First-principles data

HSE06 hybrid DFT gives As$_{\mathrm{Se}}$ in tetragonal Mg$_2$CuGaSe$_4$ (I-42m) (1 in 20) a calculated width of the largest electronic gap close to E$_F$ of 1.109 eV, a calculated E$_{LUMO}$ − E$_{HOMO}$ of 0.868 eV, a M$_{tot}$ per cell of 1 Bohr magnetons and a highest spin magnetic moment among all atomic sites of 0.253 Bohr magnetons. r2SCAN meta-GGA gives a neutral S-on-Sb antisite in La3Sb2S (P-3m1) (24-atom cell) a density of states N(E) averaged over approximately E$_F$ ± 0.4 eV of 0.373 states/eV per atom. r2SCAN meta-GGA predicts that the (100) facet of tetragonal zinc telluride (ZnTe) (P4$_2$/mnm) (7.4 Å film) has an electron affinity χ of 4.1 eV. In experiments on ZnTe (F-43m), the electron affinity is 3.53 eV. DFT (PBEsol) predicts that a neutral Ni-on-Yb antisite in YbNi2 (Fd-3m) (24-atom cell) has an average outward displacement of the defect's nearest neighbors of -0.064 Å and a max. displacement of host atoms of 0.165 Å.